Crystal  Symmetry  System  Method  Remark  Result  measured
InN6Sc4Y  C2/m, No. 12  -  HSE06  -  calculated E_g 1.84 eV  -
ordered In1.5Al0.5O3  R3, No. 146  +2.4% biaxial strain parallel to (0001)  PBE  -  average electron effective mass 0.17 m0  -
MoRu4  P-6m2, No. 187  -2% biaxial strain parallel to (0001)  PBEsol  -  calculated E_g 0.00 eV  -
InNbO4 (indium niobate)  I-4m2, No. 119  at 15 GPa  HSE06@PBE  -  calculated E_g 3.88 eV  -
LaO6Y3  R3, No. 146  -1% biaxial strain parallel to (0001)  PBEsol  -  strain perpendicular to the (0001) plane 1.166 %  -
WMoO6  P4cc  -1.6% biaxial strain in the (001) plane  MACE-MPA-0 (machine-learned potential)  -  V/N 14.1 Å3/atom  -
KLaO6Sn2  P4/mmm, No. 123  -  MACE-MPA-0 (machine-learned potential)  -  G_H 82.00 GPa; VRH Young's modulus 207.5 GPa; C11 268.7 GPa; C12 74.11 GPa; C13 90.98 GPa; C33 279.8 GPa  -
ordered Si0.5Ge2.5N4  Pm, No. 6  -  PBE+D3  doubtful  harmonic average of the effective mass of holes over crystal directions 6.913 m0  -
Hg2La  P6/mmm, No. 191  -2% biaxial strain parallel to (0001)  r2SCAN  -  strain perpendicular to the (0001) plane 3.177 %  -
NiCl2 (nickel chloride)  -  2D sheet, under an in-plane biaxial strain of +1.2%  PBEsol  -  net magnetization 0.67 Bohr magnetons per atom  -
GePt3Si2Ti3  P-6, No. 174  fixed Ti3Co3GeSi2 cell  PBE  -  mean nearest-neighbour (NN) spacing 2.383 Å; ⟨d⟩ from the Pt site to its 12 NNs 2.652 Å  -
zinc-blende CdSe  F-43m  -0.5% uniaxial strain along [110]  bond-order (force field)  -  energy relative to the unstrained structure 0.138 meV per atom; uniaxial stress (tension positive) -0.307 GPa  -
MnPS3  -  sheet, on the lattice of MnPSe3  rSCAN  -  ionisation energy 5.87 eV  -
KO6Pb2Sc  Amm2, No. 38  -  r2SCAN  doubtful  average DOS within approximately ±0.2 eV of the Fermi level 0.037 states/eV per atom  -
ordered Ge0.5Si2Sn0.5C2  R3m, No. 160  -  SevenNet-0 (machine-learned potential)  -  V/N 13.4 Å3/atom  -
Ga2La  P6/mmm, No. 191  -  WC  -  V/N 23.2 Å3/atom  volume = 23.79 Å³/atom (diffraction)
Ge2Hg2Mn  Fmmm, No. 69  -  PBE  not the ground state  net magnetization 0.16 Bohr magnetons per atom  -
ordered Ga0.5Al0.5N  P3m1, No. 156  -  PET-OMat-S (machine-learned potential)  -  incompressibility 180 GPa  -
BaO9Sn3Sr2  P4/mmm, No. 123  -  optB88-vdW  -  calculated E_g 1.17 eV  -
CoPt  Pmma  -  PBEsol  doubtful  calculated density 16.32 g/cm³  CoPt (phase not stated): density = 15.74 g/cm³ (annealed, partially ordered)
Tl3AlGa2S3Se3  Cm  -  rVV10  -  formation energy from the elements -0.40 eV per atom  -
HfN2OSi  P21, No. 4  -  PBE  -  calculated density 5.252 g/cm³; mean nearest-neighbour (NN) spacing 1.751 Å; lattice parameter a 5.886 Å; cell length b 5.120 Å; cell length c 5.961 Å; lattice angle β of the conventional cell 118.1 degrees  -
ordered Zr0.5Ti0.5NiSi2  Pm, No. 6  +1.5% biaxial strain parallel to (010)  PBEsol  -  average DOS within approximately ±0.2 eV of the Fermi level 0.336 states/eV per atom  -
ordered In0.5Ga0.5S0.25Se0.75  P3m1, No. 156  +1.2% biaxial strain parallel to (0001)  PBE+D3(BJ)  -  V/N 26.5 Å3/atom  -
CoFeLa2O6  P21/c, No. 14  -  PBE+U  -  net magnetization 0.10 Bohr magnetons per atom  -
L12 Rh3Th  -  -  LDA  -  formation energy from the elements -0.69 eV per atom  formation enthalpy = -241 kJ/mol (high-temperature direct synthesis calorimetry)
AlNb6Pt  Pm-3, No. 200  -  PBE  -  V/N 17.4 Å3/atom  -
Hf2LaO7Sc  C2, No. 5  uniaxial ε_[010] = +1.6%, ε_⊥ = 0  CHGNet 0.3.0 (machine-learned potential)  -  energy relative to the unstrained structure 1.361 meV per atom; uniaxial stress (tension positive) 1.689 GPa  -
ordered Ga1.5Al0.5O3  Cm, No. 8  -  PBEsol  -  lattice parameter a 12.15 Å; cell length b 3.007 Å; cell length c 5.777 Å; calculated density 5.386 g/cm³; mean nearest-neighbour (NN) spacing 1.858 Å; lattice angle β of the conventional cell 104.0 degrees  -
ordered SrHf0.5Zr0.5O3  I4/m, No. 87  -  PBE  -  average electron effective mass 0.69 m0  -
tetragonal perovskite strontium zirconate  -  -  rigid-ion Morse (force field)  -  V/N 14.1 Å3/atom  SrZrO3 (Pnma): volume = 13.79 Å³/atom (diffraction)
CoCuFe2  P2/m, No. 10  +3.6% biaxial strain parallel to (001)  CHGNet 0.3.0 (machine-learned potential)  -  energy relative to the unstrained structure 19.85 meV per atom; mean biaxial stress (tension positive) 7.162 GPa  -